TaAg2Ga3 (space group P4mm), at the lattice parameters of TaAg2Al3 by GGA-PBEsol (remark: doubtful) -> density of states within about 0.2 eV of the Fermi level 0.446 states/eV per atom
Cs3TaS2Se2 (space group Fmm2), -1% isotropic strain within the (001) plane by GLLB-SC -> calculated band gap 4.46 eV
Mg2LaZn2 (space group I4/mmm), -2% isotropic strain within the (110) plane by r²SCAN -> lowest optical phonon at the zone centre (negative if imaginary) 96.68 cm⁻¹
Zr2MoRu (space group Fm-3m) by HSE06 (remark: without LO-TO splitting) -> top optical phonon 206 cm⁻¹
Mo4Pt3Ag (space group Cmm2) by sX-LDA -> density of states within about 0.2 eV of the Fermi level 0.562 states/eV per atom
CdZn4STe4 (space group Imm2) by HSE12 -> mean electron mass 0.13 electron masses
YMoN3 (space group Ama2), +0.75% isotropic strain within the (010) plane by GGA-PBEsol -> energy relative to the unstrained cell 1.213 meV/atom, mean in-plane stress, positive in tension 1.803 GPa
Sr2CdO3 (space group I4/mmm), at 8 gigapascals by AM05 -> volume 14.7 Å³ per atom
chalcopyrite AgInS2 (space group I-42d), -3% isotropic strain within the (001) plane by GGA-PBEsol -> calculated band gap 0.30 eV [measured: unstrained AgInS2 (chalcopyrite, I-42d): band gap = 1.9 eV (direct, at unspecified low temperature, electroreflectance)]
TaPt2S2Se4 (space group P3m1) by r2SCAN+rVV10 -> lattice constant a 3.589 Å, lattice constant c 17.24 Å, density 8.210 g/cm³, mean distance to the nearest neighbour 2.487 Å
KNbSe2 (space group P63/mmc) by PET-OMat-S+D3(BJ) (machine-learned potential) -> volume 22.4 Å³ per atom [measured: volume = 22.34 Å³/atom (diffraction)]
TaZnNi (space group P63/mmc) by PET-OMat-S (machine-learned potential) (remark: without LO-TO splitting) -> top optical phonon 219 cm⁻¹
MgCd2Zn2O5 (space group Imm2) by GGA-PBEsol -> density 5.710 g/cm³, mean distance to the nearest neighbour 2.039 Å, lattice constant a 3.343 Å, lattice constant b 3.349 Å, lattice constant c 23.90 Å, mean distance from the O site to its 4 nearest neighbours 2.060 Å
In4GaPAs4 (space group Imm2), -1.6% uniaxial strain along [010] by HISS -> volume 26.0 Å³ per atom
Cu2SnS3 (space group Imm2), +1% biaxial strain in the (001) plane by HISS (remark: doubtful) -> calculated smallest direct gap 1.125 eV
AuAg (space group P-6m2) by TPSS -> density of states within about 0.2 eV of the Fermi level 0.296 states/eV per atom, mean Fermi velocity 12.51 10⁵ m/s
alpha-AlAsO4, (0001)-plane biaxial strain: +1.5%, cell clamped out of plane by r²SCAN (remark: without LO-TO splitting) -> top optical phonon 1027 cm⁻¹
Ga2Al3As5 (space group Cm) by GGA-PBEsol (remark: doubtful) -> static permittivity 13.0
ZnTiF6 (space group C2/m) by GGA-PBEsol (remark: doubtful) -> hole mass (harmonic mean over directions) 1.263 m_e
NiAlGa (space group Amm2) by HSE12s -> volume 14.9 Å³ per atom
TaNbCu3Al3 (space group P4mm) by HSE06 -> density of states within about 0.2 eV of the Fermi level 0.366 states/eV per atom
Y2ScN2 (space group Cm) by GGA-PBEsol -> volume 16.6 Å³ per atom
NbNiAl2 (space group Pmmn) by HSEsol -> density of states within about 0.2 eV of the Fermi level 0.384 states/eV per atom
SnGe3S2Se2 (space group R3m) by r²SCAN (remark: doubtful: it relaxed to a cell whose proportions differ from the given one's by over 8%) -> hole mass (harmonic mean over directions) 0.355 m_e, shear modulus (Hill average) 18.02 GPa, Young's modulus (Hill average) 44.71 GPa, elastic constant C11 88.73 GPa, elastic constant C12 27.96 GPa
Na6In2As3P (space group Cm) by LDA -> calculated smallest direct gap 0.483 eV
Lu2Pd2Si (space group Immm) by r²SCAN -> energy of formation -0.91 eV per atom
HgZn5S3Se3 (space group P3m1) by HSE06 -> energy of formation -0.79 eV per atom
PbSTe (space group P63mc) by LDA -> volume 25.9 Å³ per atom
Mo2Cu (space group I4/mmm) by PET-MAD-S 1.6 (machine-learned potential) -> shear modulus (Hill average) 84.13 GPa, Young's modulus (Hill average) 222.4 GPa, elastic constant C11 332.2 GPa, elastic constant C12 166.4 GPa, elastic constant C13 155.5 GPa, elastic constant C33 267.9 GPa
Zn2AsBr (space group I-42d) by optPBE-vdW -> volume 26.5 Å³ per atom
SrMg2SbBi (space group P3m1) by LDA -> hole mass (harmonic mean over directions) 0.168 m_e, shear modulus (Hill average) 27.18 GPa, Young's modulus (Hill average) 67.07 GPa, elastic constant C11 80.76 GPa, elastic constant C12 26.65 GPa
MnCoNi4 (space group Pmm2) by r²SCAN -> longest distance from Mn to its first shell of neighbours 2.571 Å